compound; space group; case; theory; remark; result; experiment
La₂O; P6₃mc; -; DFT-PBEsol; -; "shear modulus (Hill average) 15.26 GPa; Young's modulus (Hill average) 41.60 GPa; elastic constant C11 89.55 GPa; elastic constant C12 41.72 GPa; elastic constant C13 30.42 GPa; elastic constant C33 74.67 GPa"; -
zincblende cadmium(II) selenide; -; uniaxial strain ε = +1% along [110]; M08-HX; -; calculated smallest direct gap 3.721 eV; unstrained CdSe (zincblende, F-43m): band gap 1.7 eV (300 K)
MgPt₂Zn₂Ga₂; R-3m; -; PET-MAD-S 1.6 (machine-learned potential); -; bulk modulus 106 GPa; -
1T-SnSe2; P-3m1; -; HLE17; -; median energy of the optical transitions 4.153 eV; -
Ca₂Cu₂In; Immm; -; PET-MAD-S 1.6 (machine-learned potential); -; lowest optical phonon at the zone centre (negative if imaginary) 92.58 cm⁻¹; -
lead tetroxide; Pbam; (100) plane strained biaxially by -0.75%; DFT-PBEsol; -; "lowest optical phonon at the zone centre (negative if imaginary) 29.95 cm⁻¹; mean electronic relative permittivity 6.905; long-wavelength refractive index (mean over directions) 2.628"; unstrained Pb3O4 (P42/mbc): refractive index 2.42 (at 671 nm, mineralogical index in lithium light)
K5Li3O4; P-43m; -; DFT (LDA); doubtful: the cell and its end members may not have kept one structure; energy of mixing from Li2O and K2O in the Fm-3m structure 300.5 meV/atom; -
CaCdHf2O6; Imm2; -; DFT (LDA); -; mean electron mass 0.46 electron masses; -
GeSiS₂Se₂; C2; -; DFT (LDA); -; mean electron mass 0.48 electron masses; -
tetragonal lanthanum orthoniobate; -; (001) plane strained biaxially by +1.6%; hybrid DFT (HSE06); -; calculated band gap 5.83 eV; LaNbO4 (C2/c): optical gap 4.35 eV (from a fit that allows for excitons, at an unstated temperature, by diffuse reflectance, on a powder)
Cs₂KAl₃Bi₃H₃; R3; -; DFT (LDA); -; volume 26.9 Å³ per atom; -
AgMnAlTe3; Cm; -; r²SCAN0; not the ground state; calculated band gap 2.35 eV; -
Cs₂K₃NaH₄Br₂; Amm2; -; DFT-PBEsol; -; "shear modulus (Hill average) 3.46 GPa; Young's modulus (Hill average) 9.49 GPa; Poisson's ratio (Hill average) 0.369; longitudinal speed of sound in a polycrystal 2.580 km/s; transverse speed of sound in a polycrystal 1.174 km/s"; -
Ga₄Al₄TeSe₇; P3m1; uniaxial strain ε = -2% along [11-20]; PET-MAD-S 1.6+D3(BJ) (machine-learned potential); -; "energy relative to the unstrained cell 2.909 meV/atom; uniaxial stress, positive in tension -1.877 GPa"; -
AsSeCl; P3m1; -1.5% biaxial strain in the (0001) plane; HSE06+D3; -; volume 23.8 Å³ per atom; -
NbRuC; P3m1; -; DFT (r2SCAN); -; "density of states within about 0.2 eV of the Fermi level 0.722 states/eV per atom; mean Fermi velocity 3.969 10⁵ m/s; Drude plasma energy (mean over directions) 5.084 eV; Drude plasma energy (in the basal plane) 4.610 eV; Drude plasma energy (along c) 5.920 eV; resistivity times mean free path, ρλ (mean over directions) 8.253 10⁻¹⁶ Ω m²"; -
MgCdHgS3; Imm2; -; PET-MAD-S 1.6 (machine-learned potential); -; volume 24.7 Å³ per atom; -
BaLu2O4; Cmcm; -; HSE12s; -; calculated smallest direct gap 4.716 eV; -
In₃GaAl₂As₆; P3m1; -; hybrid DFT (HSE06); -; calculated smallest direct gap 0.857 eV; -
ZrV4W; F-43m; -; optB88-vdW; -; lowest optical phonon at the zone centre (negative if imaginary) 140.5 cm⁻¹; -
RbAlPH; P6₃mc; (0001) plane strained biaxially by -1.5%; B3LYP+SOC; -; calculated band gap 3.41 eV; -
In₄Al₂AsPSb₄; C2; -; SG4; -; energy of formation -0.06 eV per atom; -
Sn3S2Se4; P-3m1; -; rVV10; -; volume 25.9 Å³ per atom; -
ditungsten nitride; P6₃/mmc; -; PET-MAD-S 1.6 (machine-learned potential); -; volume 12.1 Å³ per atom; -
MgCd₃S₃Te; Pmn2₁; -; DFT-PBEsol; -; mean electron mass 0.14 electron masses; -
Ba₂CuAgCd₂S₅; Cm; -; HISS; -; mean electron mass 0.27 electron masses; -
trigonal dilithium hexafluorozirconate; -; -; GW (G0W0 from HSE06); -; calculated smallest direct gap 11.92 eV; -
CaAl₂P₂; R-3m; -; DFT (LDA); -; volume 20.5 Å³ per atom; -
NaTbO2; I41/amd; -; LDA (VWN); -; net moment 1.50 μB per atom; -
Zn₄SSe₃; P3m1; (0001) plane strained biaxially by -0.5%; evGW@r²SCAN; -; calculated band gap 3.09 eV; -
Tl₂BaCd₂O₄; C2/m; -; DFT-PBEsol; -; "transverse speed of sound in a polycrystal 1.555 km/s; elastic Debye temperature 191.5 K"; -
RuPt₂CuAl₂; P-4m2; -; r²SCAN+SOC; -; energy of formation -0.29 eV per atom; -